Simulation summary

CsGa₃F₉ (P6/mmm)
functional: r2SCAN meta-GGA
magnetic moment: 0.0 Bohr magnetons per atom

Mn₂HTe (P2₁)
functional: r2SCAN meta-GGA
density: 5.23 g/cm^3
decomposition energy ΔE_d (compound minus competing phases): 99 meV per atom
E_coh: 3.00 eV atom⁻¹
density of states at the Fermi level: 0.21 per eV per atom

PdO₂ (Fd-3m)
functional: r2SCAN meta-GGA
r2SCAN-calculated ε_inf: 7.92

tetragonal zircon BiVO₄ (I4₁/amd)
functional: r2SCAN meta-GGA
BTE-calculated LTC along the a axis at room temperature using r2SCAN: 1.60 W m-1 K-1
b-axis lattice thermal conductivity at room temperature from the Boltzmann transport equation with r2SCAN: 1.60 W m-1 K-1
κ_L,c(300 K) from DFT (r2SCAN) + phonon BTE: 2.50 W m-1 K-1
r2SCAN BTE mean free path Λ_50 at 50% thermal conductivity accumulation at room temperature: 3.9 nm
isotope-pure κ_ph at room temperature, averaged over directions (BTE, r2SCAN): 1.90 W m-1 K-1
four-phonon contribution to the total scattering rate of heat-carrying phonons at room temperature (BTE, r2SCAN): 17.8 %
experiment: BiVO4 (C2/c): thermal conductivity = 1.74 W/(m K) (polycrystal, 96% dense, 295 K, laser flash diffusivity with DSC heat capacity)

CdIn (I41md)
functional: DFT (PBEsol)
formation energy per atom: 0.1 eV atom⁻¹

(B₃P₄H₁₆)(BF₄) (P1)
functional: r2SCAN+rVV10
calculated electronic band gap: 6.1 eV

Mn2Al2HfON4 (R-3m)
functional: r2SCAN meta-GGA
incompressibility: 190 GPa

Li₃Cu₃Ag (P-6m2)
functional: r2SCAN meta-GGA
formation energy per atom: 0.0 eV atom⁻¹

Be₂PdO₃ (P4₂/mmc), temperature: 300, mass of: Pd, mass: 65.4
functional: Boltzmann equation in r2SCAN, with Pd's mass set to 65.4
coherence fraction κ_C/(κ_P + κ_C) at room temperature from r2SCAN BTE calculations with one element's mass modified: 0.57 %
four-phonon scattering fraction for heat-carrying modes at room temperature from the Boltzmann transport equation with r2SCAN and an altered atomic mass for one element: 3.3 %
mean free path Λ_50 at which the normalized cumulative κ_lat reaches 0.5 (r²SCAN BTE, one element's mass modified, T = 300 K): 60.9 nm
κ_ph,a (300 K, r2SCAN BTE, modified mass for one atomic species): 112.76 W m-1 K-1
phonon thermal conductivity along the b axis at room temperature from r²SCAN Boltzmann transport calculations with the mass of one atomic species modified: 112.76 W m-1 K-1
c-axis lattice thermal conductivity at room temperature from the Boltzmann transport equation in r2SCAN with the atomic mass of one element altered: 34.12 W m-1 K-1

Lu2Sc2Ag3Al (P-4m2)
functional: DFT (PBEsol)
formation energy per atom: -0.3 eV atom⁻¹

Ca5(PO4)3F (P63/m)
functional: r2SCAN meta-GGA
average volume per atom: 12 Å³ per atom
experiment: volume = 12.52 Å³/atom (diffraction)

Zr₂CO (I4₁/amd)
functional: r2SCAN meta-GGA
incompressibility: 214 GPa

TlBa₂Sr₂V₃O₁₂ (I4₁/acd), temperature: 300
functional: DFT (PBEsol)
κ_lat,c (300 K, BTE, PBEsol): 0.82 W m-1 K-1

Nb₁₉Ge₅ (P-3), (01-11) slab
functional: r2SCAN meta-GGA
surface energy: 2.2 J/m2

AuSiAs (R-3), temperature: 600, bands: hse06, doping: 21
functional: Boltzmann transport with scattering in proportion to the density of states (r2SCAN's bands fitted to HSE06's, with spin-orbit coupling)
Seebeck coefficient at 600 K and an electron concentration of 10²¹ cm⁻³ with a scattering rate proportional to the density of states: -16 uV/K
Seebeck coefficient at 600 K and a hole concentration of 10²¹ cm⁻³ with a scattering rate proportional to the density of states: 26 uV/K

Ir₂CoGa (Fm-3m)
functional: r2SCAN, with independent particles
film k at 193 nm: 1.66
film refractive index at 193 nm: 1.96
film thickness required to reach an optical density of 3 at 193 nm: 64 nm

Zr₂AsTe₂ (R-3m)
functional: r2SCAN+D4
average volume per atom: 26 Å³ per atom

Na₂Cu₃(SeO₃)₄ (P-1)
functional: r2SCAN+U
remark: the magnetic order is undecided
max. atomic moment: 0.72 μB
saturation magnetisation μ_0M_s: 0.03 T
ferromagnetic stabilization energy relative to the lowest competing magnetic order: -8 meV per magnetic atom

chalcopyrite-type CuPN₂
functional: r2SCAN+rVV10
calculated electronic band gap: 2.1 eV

KBaPbTaO₆ (F-43m)
functional: G0W0 from r2SCAN, with spin-orbit coupling where it matters, averaged at 300 K, over all directions
mean G₀W₀ electron effective mass: 0.30 m0

Mg₂AsI₃Br₄ (P-3), (10-13) slab
functional: r2SCAN meta-GGA
surface energy: 0.1 J/m2

La₄Gd₄Cu₄ZrTiO₂₀ (P-1)
functional: r2SCAN+U
remark: without LO-TO splitting
ω_max(Γ): 764 1/cm

Sr₂LaAlGe₂O₉ (Cmcm)
functional: r2SCAN meta-GGA
magnetic moment: 0.0 Bohr magnetons per atom

Mo3B2 (P4/mbm), (211) surface
functional: r2SCAN meta-GGA
electron work function: 4.4 eV

Tl₂RhIrS₄ (R-3m)
functional: r2SCAN+rVV10
average volume per atom: 20 Å³ per atom

Sn₃GeO₈ (Cmmm)
functional: r2SCAN meta-GGA
density: 6.78 g/cm^3
decomposition energy ΔE_d (compound minus competing phases): 30 meV per atom
E_coh: 4.86 eV atom⁻¹

modified spinel Mg₂SiO₄
functional: r2SCAN meta-GGA
average volume per atom: 10 Å³ per atom
experiment: volume = 9.62 Å³/atom (diffraction)

Pd₃Se₂ (R32)
functional: isotropic Eliashberg theory in r2SCAN
superconducting transition temperature from isotropic Eliashberg theory: 0.0 K

Mg₁₁N (P-3m1), (10-13) slab
functional: r2SCAN meta-GGA
electron work function: 3.6 eV

K3C4S (R-3m)
functional: DFT (PBEsol)
magnetic moment: 0.0 Bohr magnetons per atom

Sr₂₁Nd₆O₂₆ (I4/mmm)
functional: r2SCAN, from the optical spectrum
Drude plasma frequency: 2.35 eV

Be₂B₃C₂N₇ (P1), (072) slab
functional: r2SCAN+rVV10
remark: may be polar
surface energy: 2.8 J/m2